DFT results

Formula & Space group & Case & Method & Remark & Highest zone-center phonon [cm-1] & observed \\
\hline
Sb$_{2}$S$_{3}$ & #14 & - & rVV10 & without LO-TO splitting & 320 & - \\
FeS & #129 & ε_[100] = -2%, uniaxial & HSE06+D3(BJ) & without LO-TO splitting & 466 & - \\
LiBiOSe & #129 & -2.25% isotropic strain within the (001) plane & r2SCAN+D3(BJ) & without LO-TO splitting & 504 & - \\
SiSe$_{2}$ & #43 & with the lattice vectors of GeSe$_{2}$ & r2SCAN & without LO-TO splitting & 473 & unstrained SiSe2 (bulk chain structure of edge-sharing tetrahedra, Ibam): highest zone-centre phonon 515 cm⁻¹ (Raman) \\
TiIr & #51 & - & PBEsol & without LO-TO splitting & 267 & - \\
AuCNS & #160 & - & PBEsol & without LO-TO splitting & 2150 & - \\
NiSiP & F-43m & - & LDA & without LO-TO splitting & 267 & - \\
Si-III & - & +0.5% isotropic strain within the (110) plane & PBEsol & without LO-TO splitting & 451 & unstrained Si (Fd-3m): highest zone-centre phonon 520.9 cm⁻¹ (Raman) \\
ScRhCuSi & #216 & - & HSE06 & without LO-TO splitting & 287 & - \\
LaSeO$_{3}$H & #11 & with the lattice vectors of LaSeO$_{3}$F & HSE06 & without LO-TO splitting & 1085 & - \\
LiTiRhGe & #216 & - & PET-OMAD-S (machine-learned potential) & without LO-TO splitting & 428 & - \\
Li$_{3}$Tl & #225 & under 1.5 GPa & SOGGA & without LO-TO splitting & 376 & - \\
double perovskite Ba2CdWO6 & Fm-3m & - & PBEsol+D3(BJ) & without LO-TO splitting & 854 & highest zone-centre phonon 845 cm⁻¹ (powder, Raman) \\
W$_{8}$NbMo & #2 & -3% isotropic strain within the (001) plane & r2SCAN & without LO-TO splitting & 286 & - \\
ZrPtIn & #194 & - & PET-OMAD-S (machine-learned potential) & without LO-TO splitting & 198 & - \\
GaAl2As3 & C2221 & - & GFN1-xTB (tight binding) & without LO-TO splitting & 351 & - \\
hexagonal Al$_{4}$SiC$_{4}$ & - & ε_[11-20] = +2.25%, uniaxial & r2SCAN+D3(BJ)-ATM & without LO-TO splitting & 924 & - \\
TaRu$_{2}$ & #194 & - & PET-OMat-S (machine-learned potential) & without LO-TO splitting & 222 & - \\
Sr2Ir2GaSn & P4mm & - & PBEsol & without LO-TO splitting & 214 & - \\
YGe$_{2}$ & #139 & - & HSE03 & without LO-TO splitting & 295 & - \\
ordered Ge$_{0.75}$Si$_{0.25}$ & #51 & +3% biaxial (010) strain at constant perpendicular cell length & PBEsol & without LO-TO splitting & 371 & - \\
MnIr$_{3}$ & #221 & - & MACE-MPA-0 (machine-learned potential) & without LO-TO splitting & 179 & - \\
Hf$_{3}$VC$_{4}$ & #47 & - & PET-OMat-S (machine-learned potential) & without LO-TO splitting & 712 & - \\
scheelite-type BaMoO$_{4}$ & - & +1.5% isotropic strain within the (001) plane & PBEsol & without LO-TO splitting & 888 & unstrained BaMoO4 (I41/a): highest zone-centre phonon 892 cm⁻¹ (spontaneous Raman) \\
ZrIn$_{2}$Ga & #139 & under 1 GPa & PBEsol & without LO-TO splitting & 195 & - \\
kesterite CuAgZnSnS$_{4}$ & - & - & PET-MAD-S 1.6 (machine-learned potential) & without LO-TO splitting & 314 & - \\
La2NiZn & Amm2 & - & HSE06 & without LO-TO splitting & 178 & - \\
ordered InAs$_{0.8}$Sb$_{0.2}$ & #82 & [001]–[110] shear strain: +3.6% & GFN1-xTB (tight binding) & without LO-TO splitting & 228 & - \\
TlMgInI$_{2}$Br$_{4}$ & #5 & - & r2SCAN & without LO-TO splitting & 235 & - \\
Sr$_{2}$BiO$_{2}$ & #139 & - & PBEsol & without LO-TO splitting & 388 & - \\
YAgTe$_{2}$ & #10 & - & r2SCAN & without LO-TO splitting & 177 & - \\
zincblende BP & #216 & ε_[001] = -2.4%, uniaxial & PET-MAD-S 1.6 (machine-learned potential) & without LO-TO splitting & 818 & unstrained BP (zinc blende, F-43m): highest zone-centre phonon 794 cm⁻¹ (300 K, Raman scattering) \\